First-principles data

Calculations on the (001) surface plane of BaFeTeO6 [C2, #5] (terminated by half a plane of Ba over O, from the bulk band edges) with r2SCAN meta-GGA yield a VBM depth below vacuum of 3.28 eV.
With r2SCAN meta-GGA, we obtain for the (010) surface plane of 6-manganese tetraphosphide [P-1, #2] (terminated by MnP4 over MnP2, from the bulk band edges) a VBM depth below vacuum of 4.98 eV.
With r2SCAN+U, we obtain for the (110) surface plane of W(PO4)F [C2/c, #15] (terminated by half a plane of W over F, from the bulk band edges) a VBM depth below vacuum of 6.90 eV.
With r2SCAN+rVV10, we obtain for the (11-20) surface of Ge4Te3Se [R3m] (ending in half a plane of Te over Ge, from the bulk band edges) a VBM depth below vacuum of 4.55 eV.
Calculations on the (20-1) surface of BaBiBS4 [C2/m] (ending in Ba over S, from the bulk band edges) with HSE06 hybrid DFT yield a VBM depth below vacuum of 5.49 eV.
Calculations on the (100) surface plane of barium yttrium oxide [Pnma, #62] (terminated by half a plane of Ba over O, from the bulk band edges) with HSE06 hybrid DFT yield a VBM depth below vacuum of 4.00 eV.
Calculations on the (100) surface of GaAl3N4 [Pmn21] (ending in GaAlN2 over Al2N2, from the bulk band edges) with HSE06 hybrid DFT yield a VBM depth below vacuum of 6.74 eV.
Calculations on the (010) surface of K3Os(SO2)(CN)4·H2O [P-1] (ending in H over OH (out of ONH), N (out of ONH) and KC, from the bulk band edges) with r2SCAN+rVV10 yield a VBM depth below vacuum of 5.48 eV.
With r2SCAN meta-GGA, we obtain for the (10-12) surface plane of Na3La9O3(BO3)8 [P-62m, #189] (terminated by O (out of O2B) over half a plane of O, LaO, OB (out of O2B) and NaLaO4B2, from the bulk band edges) a VBM depth below vacuum of 5.56 eV.
Calculations on the (010) surface of Y3BiO7 [P-1] (ending in O over O and 2 O, from the bulk band edges) with HSE06 hybrid DFT yield a VBM depth below vacuum of 6.95 eV.
Calculations on the (001) surface plane of tin(II) iodide [C2/m, #12] (terminated by I over Sn, from the bulk band edges) with HSE06 hybrid DFT yield a VBM depth below vacuum of 5.82 eV. As measured, SnI2 (C2/m) has an ionisation energy of 5.64 eV (film, UPS).
With HSE06 hybrid DFT, we obtain for the (110) surface plane of Sc2VO4(AsO4) [I-4m2, #119] (terminated by 2 O over ScAs, from the bulk band edges) a VBM depth below vacuum of 9.28 eV.
With HSE06 hybrid DFT, we obtain for the (100) surface plane of AgSbO(SeO3)2 [Cmcm, #63] (terminated by Se over O, from the bulk band edges) a VBM depth below vacuum of 5.87 eV.
Calculations on the (111) surface of bixbyite In2O3 [Ia-3] (ending in 3 O over 3 O and 3 O, from the bulk band edges) with r2SCAN meta-GGA yield a VBM depth below vacuum of 6.89 eV. Experimentally, In2O3 (Ia-3) has an ionisation energy of 8.15 eV.
With r2SCAN+U, we obtain for the (010) surface plane of BaVOF4 [Fdd2, #43] (terminated by F over OF, from the bulk band edges) a VBM depth below vacuum of 5.42 eV.
With HSE06 hybrid DFT, we obtain for the (110) surface plane of M-yttrium tantalate [C2/c, #15] (terminated by YO over O, from the bulk band edges) a VBM depth below vacuum of 6.30 eV.